DFT results

SrAg₂S₂ (space group I4₁/amd, No. 141) by HSE06 => a-axis length 6.159 Å, c-axis lattice parameter 12.81 Å, calculated density 5.023 g/cm3, mean nearest-neighbour distance 2.506 Å, smallest first-neighbour distance of sulfur 2.387 Å, maximum distance from S to its first-shell neighbors 2.387 Å
wurtzite mercury telluride (space group P6₃mc, No. 186) by r²SCAN => a-axis length 4.641 Å, c-axis lattice parameter 7.624 Å, calculated density 7.664 g/cm3, mean nearest-neighbour distance 2.846 Å, mean bond length at the Hg site for 4-fold coordination 2.848 Å; vs measured: HgTe (F-43m): density = 8.2 g/cm³ (300 K)
Sb₄Se₄TeS (space group P2/m, No. 10) by r2SCAN+D3(BJ) => a-axis length 6.971 Å, unit cell dimension b 4.043 Å, c-axis lattice parameter 10.01 Å, calculated density 5.811 g/cm3, mean nearest-neighbour distance 2.814 Å, lattice parameter β (conventional cell) 102.8 deg
ScInSb₂S₆ (space group R3m, No. 160) by r2SCAN+rVV10 => a-axis length 3.820 Å, c-axis lattice parameter 55.00 Å, calculated density 4.270 g/cm3, mean nearest-neighbour distance 2.622 Å, smallest first-neighbour distance of scandium 2.491 Å, maximum distance from Sc to its first-shell neighbors 2.770 Å
ordered Ga₀.₅Al₀.₅N (space group Pmmn, No. 59) by r²SCAN => a-axis length 2.922 Å, unit cell dimension b 4.128 Å, c-axis lattice parameter 5.855 Å, calculated density 5.865 g/cm3, mean nearest-neighbour distance 2.037 Å, smallest first-neighbour distance of nitrogen 2.019 Å
FeB-type hafnium monosilicide, +0.5% biaxial strain in the (100) plane by r²SCAN => a-axis length 6.837 Å, unit cell dimension b 3.793 Å, c-axis lattice parameter 5.252 Å, calculated density 10.07 g/cm3, mean nearest-neighbour distance 2.584 Å, smallest first-neighbour distance of silicon 2.464 Å; vs measured: HfSi (Pnma): a = 6.889, b = 3.772, c = 5.223 Å (diffraction, on the paper's own axes); unstrained HfSi (FeB type, Pnma): density = 10.27 g/cm³
L12 Pd3Sn (space group Pm-3m) by PBEsol => a-axis length 3.974 Å, calculated density 11.59 g/cm3, mean nearest-neighbour distance 2.810 Å, mean bond length at the Pd site for 12-fold coordination 2.810 Å; vs measured: a = 3.97 Å (cubic (fcc))
BaIn₂TeSe₃ (space group C2, No. 5), -2% biaxial strain in the (100) plane by r²SCAN => a-axis length 6.895 Å, unit cell dimension b 11.49 Å, c-axis lattice parameter 6.510 Å, calculated density 5.305 g/cm3, mean nearest-neighbour distance 2.746 Å, smallest first-neighbour distance of barium 3.362 Å
wurtzite MgSe (space group P63mc), +2.4% biaxial strain in the (11-20) plane by r²SCAN => a-axis length 4.270 Å, c-axis lattice parameter 6.969 Å, calculated density 3.192 g/cm3, mean nearest-neighbour distance 2.585 Å, smallest first-neighbour distance of selenium 2.585 Å, maximum distance from Se to its first-shell neighbors 2.609 Å; vs measured: unstrained MgSe (hexagonal, P63mc): a = 4.145, c = 6.723 Å; unstrained MgSe (rock salt, Fm-3m): density = 4.2 g/cm³
Nb2Co2NiAl (space group P2/m) by r²SCAN => a-axis length 4.294 Å, unit cell dimension b 2.730 Å, c-axis lattice parameter 7.106 Å, calculated density 8.145 g/cm3, mean nearest-neighbour distance 2.482 Å, mean bond length at the Nb site for 8-fold coordination 2.653 Å
TiTa₂Si₂ (space group P4/mbm, No. 127) by r²SCAN => a-axis length 6.626 Å, c-axis lattice parameter 3.494 Å, calculated density 10.09 g/cm3, mean nearest-neighbour distance 2.504 Å
CaB₂C₂ (space group I4/mcm, No. 140) by r²SCAN => a-axis length 5.346 Å, c-axis lattice parameter 7.391 Å, calculated density 2.696 g/cm3, mean nearest-neighbour distance 1.767 Å; vs measured: a = 5.373, c = 7.415 Å (X-ray powder diffraction)